Simulation summary

Q: What does PBE+D3 give for perovskite LaScO3?
A: The V/N is 13.3 Å³/atom.
Experiment gives it a volume of 13.31 Å³/atom (diffraction).